[MACE-MPA-0 (machine-learned potential)] Li2Fe3TeO8 (P63mc), +1.5% biaxial strain in the (0001) plane: energy relative to the unstrained cell = 3.232 meV/atom, mean in-plane stress, positive in tension = 3.024 GPa
[PBE] 4H-CSi, biaxially strained by +1.2% in the (0001) plane: strain normal to the (0001) plane = -0.223 %
[r2SCAN] CdTe: bulk modulus = 41 GPa [experiment: bulk modulus 43.7 GPa]
[r2SCAN] AlBa₂O₆Ta (Fm-3m, No. 225) (remark: without LO-TO splitting): highest zone-center phonon frequency = 782 cm⁻¹
[PBE+D3] AsIn₂P (R3m, No. 160): volume = 28 Å³ per atom
[PBE+D3+SOC] trigonal Se (P3121), +2% uniaxial strain along [11-20] (remark: doubtful: it relaxed to a cell whose proportions differ from the given one's by over 8%): volume = 25 Å³ per atom [experiment: unstrained Se (P3221): volume 27.10 Å³/atom (diffraction)]
[PBE] RhY₂Zn (P4/mmm, No. 123), biaxially strained by +1.5% in the (001) plane: strain normal to the (001) plane = -1.489 %
[PBEsol] InN₅Sc₄ (I4/mmm, No. 139), under uniaxial strain of +3% in the [110] direction: volume = 12 Å³ per atom